Calculated properties

At the SCAN level, Ca2Mg4AsBi3 [Cm] (-2.4% uniaxial strain along [001]) shows a hole eff. mass (directional harmonic avg.) of 0.142 mₑ.
According to DFT-PBE, Ga4P2AsSb [I-4, tetragonal] (+1.6% equibiaxial strain in (110), other strain components zero) has a hole eff. mass (directional harmonic avg.) of 0.115 mₑ.
At the optB88-vdW level, Al3PAs2 [I-4m2, tetragonal] shows a hole eff. mass (directional harmonic avg.) of 0.276 mₑ, a Voigt–Reuss–Hill shear modulus of 44.34 GPa, a Hill-averaged Young's modulus of 110.5 GPa, a single-crystal elastic constant C11 of 140.1 GPa and a single-crystal elastic constant C12 of 25.32 GPa.
At the DFT-PBE level, NaSb [P2_1/c, monoclinic] (under uniaxial strain of +3% in the [100] direction, other dimensions fixed) shows a hole eff. mass (directional harmonic avg.) of 0.608 mₑ, an E_strain of 1.875 meV per atom and a stress along the uniaxial loading direction (positive for tension) of 0.855 GPa.
According to DFT-PBE, Y2InGaO6 [P-6m2, hexagonal] (keeping the Sc2InGaO6 lattice) has a hole eff. mass (directional harmonic avg.) of 1.237 mₑ.
At the DFT-PBEsol level, ScGe2NbO8 [I-4, tetragonal] (under uniaxial strain of +2% in the [001] direction, other dimensions fixed) (remark: doubtful) shows a hole eff. mass (directional harmonic avg.) of 1.496 mₑ.
At the DFT-PBE level, MnO2 [P4_2nm, tetragonal] shows a hole eff. mass (directional harmonic avg.) of 2.122 mₑ and a largest on-site spin moment of 2.211 μB. In experiments on MnO2 (rutile, P42/mnm), the ordered moment is 2.34 μB (for Mn, neutron scattering).
At the LAK level, KLaTi2O6 [Amm2, orthorhombic] shows a hole eff. mass (directional harmonic avg.) of 1.281 mₑ.
According to PBE+SOC, Ga2AlAs3 [Cm, monoclinic] has a hole eff. mass (directional harmonic avg.) of 0.115 mₑ.
According to DFT-PBE, MgCu2O4 [I41/a] has a hole eff. mass (directional harmonic avg.) of 2.924 mₑ.
According to DFT (LDA), Ga3PAs2 [Cc, monoclinic] (+2.25% equibiaxial strain in (010), other strain components zero) has a hole eff. mass (directional harmonic avg.) of 0.080 mₑ, an E_strain of 12.63 meV per atom and a ⟨σ_∥⟩ (tension positive) of 4.020 GPa.
According to DFT (LDA), orthorhombic MgSiO3 perovskite has a hole eff. mass (directional harmonic avg.) of 1.413 mₑ.